When indium zirconium chloride (In2ZrCl6) (P-31m) is calculated with vdW-DF-cx, the theoretical energy gap is 2.04 eV. When Si6H16O4P2 (P-1) is calculated with HSE06+D3(BJ), the theoretical energy gap is 4.58 eV. When Ga2Al2AsSb3 (C2) is calculated with DFT (LDA), the theoretical energy gap is 0.51 eV. We ran optPBE-vdW on calcium magnesium copper phosphide (CaMgCu2P2) (P-3m1) and found that its theoretical energy gap is 0.00 eV. When the W-Ta compound WTa6 (I4/mmm) is calculated with DFT (LDA), the theoretical energy gap is 0.00 eV. When the Ag-Al compound Ag5Al7 (Amm2) is calculated with HSE12, the theoretical energy gap is 0.00 eV. When SnHg3S4 (P-43m) (+2% biaxial strain in the (001) plane) is calculated with DFT-HSE06, the theoretical energy gap is 0.94 eV. When dimanganese nitride (Mn2N) (Pnnm) (biaxially strained by +1% in the (001) plane) is calculated with PBEsol+DMFT, the theoretical energy gap is 0.00 eV. When C12H4F4Cl2O2 (P-1) is calculated with DD-RSH-CAM, the theoretical energy gap is 4.55 eV. When Zr3PO (R-3) (R-3 order with 25% unlike pairs) is calculated with optPBE-vdW, the theoretical energy gap is 0.00 eV. When C2N4O4Te3 (C2/c) (at 3 GPa) is calculated with MN12-SX, the theoretical energy gap is 0.92 eV. When palladium bismuth telluride (Pd2BiTe) (P-6m2) is calculated with DFT-HSE06, the theoretical energy gap is 0.00 eV. We ran PBE0@PBE on In3GaSe4 (P3m1) (-2.4% uniaxial strain along [11-20]) and found that its theoretical energy gap is 1.87 eV. When WSSe (P-6m2) is calculated with DFT-HSE06, the theoretical energy gap is 1.16 eV. When WSSe (P3m1) is measured, the optical gap is 1.89 eV (film, 1 layer, 4 K, reflectance contrast and photoluminescence). When Mo2SSe2Te (P3m1) (under biaxial strain of +3% in the (0001) plane, other dimensions fixed) is calculated with DFT-HSE06, the theoretical energy gap is 0.39 eV. When hafnium zirconium titanium arsenide (HfZrTi2As2) (Cmmm) is calculated with DFT-HSE06, the theoretical energy gap is 0.00 eV. We ran DFT-r2SCAN on barium gadolinium sulfide (BaGdS2) (R-3m) (biaxially strained by -1.2% in the (0001) plane) and found that its theoretical energy gap is 0.00 eV. When the Rh-Ni-Cu compound Rh4NiCu5 (P3m1) (biaxially strained by -1% in the (0001) plane) is calculated with DFT-HSE06, the theoretical energy gap is 0.00 eV. We ran TPSS on δ-tungsten mononitride (+3% uniaxial strain parallel to [0001]) and found that its theoretical energy gap is 0.00 eV. We ran DFT-PBEsol on Lu3SnC (Pm-3m) and found that its theoretical energy gap is 0.00 eV. We ran WC on wurtzite-derived Mg2PN3 and found that its theoretical energy gap is 3.75 eV. Measurements on it find a band gap of 5.3 eV (powder, N K-edge X-ray emission and absorption spectroscopy). We ran HISS on Ga2Al2SbAs3 (P3m1) and found that its theoretical energy gap is 1.05 eV. We ran DFT-HSE06 on strontium hafnium platinum oxide (Sr2HfPtO6) (Fm-3m) (at 5 GPa) and found that its theoretical energy gap is 3.87 eV. When europium germanide (EuGe3) (P63/mmc) is calculated with DFT-PBEsol, the theoretical energy gap is 0.00 eV. We ran DFT-HSE06 on the Zr-Cu-Ni-Ga compound Zr8CuNiGa2 (P422) and found that its theoretical energy gap is 0.00 eV. We ran mBJ on Cd5ZnS4TeSe (Pm) and found that its theoretical energy gap is 1.64 eV. When BeZn2Se2Te (P3m1) is calculated with SCAN0, the theoretical energy gap is 3.34 eV. We ran rev-vdW-DF2 on Cr2S2ClI (Pmm2) and found that its theoretical energy gap is 0.25 eV. When HgGaSbSe (R3m) (on the lattice of HgGaSbTe) is calculated with r²SCAN50, the theoretical energy gap is 1.97 eV. When NaTlIn2Cl4 (P2/m) is calculated with DFT-HSE06, the theoretical energy gap is 2.01 eV. When niobium tungsten molybdenum selenide (NbWMoSe6) (P3m1) (in the NbWMoS6 lattice) is calculated with DFT-HSE06, the theoretical energy gap is 0.00 eV. When scandium hafnium tantalum oxide (ScHfTaO6) (P-31c) (biaxially strained by -0.75% in the (0001) plane) is calculated with DFT-PBEsol, the theoretical energy gap is 3.45 eV.